Calculated properties

shandite Sn2Co3S2 was studied in PBE, where its a equals 5.387 angstrom and its unit-cell edge length c equals 13.16 angstrom. Experiment gives Sn2Co3S2 (R-3m) a = 5.371 Å (rhombohedral).
Within PBEsol, HfTi5N6 (space group C2/m) is found to have an a of 9.533 angstrom, a lattice constant b of 4.267 angstrom, a unit-cell edge length c of 6.036 angstrom, a D_calc of 7.154 g/cm3, an avg. NN distance rNN of 2.089 angstrom and a ∠(a, c) of the conventional cell of 108.4 °.
Within PBE, orthorhombic PdGe is found to have an a of 5.876 angstrom, a lattice constant b of 3.558 angstrom and a unit-cell edge length c of 6.347 angstrom. Experimentally, it has a = 5.8, b = 3.5 Å (powder, X-ray diffraction, on the paper's own axes).
Within PBEsol, Zn substituting for Pt (site 3 of 4) in NbMoPt4Si6 (space group Pm) (1 in 8) is found to have an a of 5.462 angstrom, a lattice constant b of 3.539 angstrom, a unit-cell edge length c of 9.172 angstrom, an average distance from the dopant site to its 5 nearest neighbors of 2.539 angstrom and a volumetric strain based on volume per atom of -0.098 %.
PbPd2Lu2 (space group P4/mbm) was studied in r2SCAN, where its a equals 7.716 angstrom, its unit-cell edge length c equals 3.595 angstrom, its D_calc equals 11.95 g/cm3, its avg. NN distance rNN equals 2.855 angstrom and its shortest interatomic distance equals 2.755 angstrom. In experiments on it, a = 7.693, c = 3.56 Å (diffraction).
AuCu3-type YIn3 (space group Pm-3m) was studied in PBE, where its a equals 4.653 angstrom, its D_calc equals 7.145 g/cm3, its avg. NN distance rNN equals 3.290 angstrom and its mean bond length at the In site for 12-fold coordination equals 3.290 angstrom. As measured, it has a = 4.593 Å.
Within PBE, antimony on the phosphorus site in 3C-GaP (substituted fraction x = 1/16) is found to have an a of 5.548 angstrom, an average distance from the dopant site to its 4 nearest neighbors of 2.592 angstrom and a volumetric strain based on volume per atom of 2.358 %.
Silicon on the phosphorus site in Zn2SrP2 (space group P-3m1) (substituted fraction x = 1/12) was studied in PBEsol, where its a equals 4.043 angstrom, its unit-cell edge length c equals 7.042 angstrom, its average distance from the dopant site to its 4 nearest neighbors equals 2.444 angstrom and its volumetric strain based on volume per atom equals 0.534 %.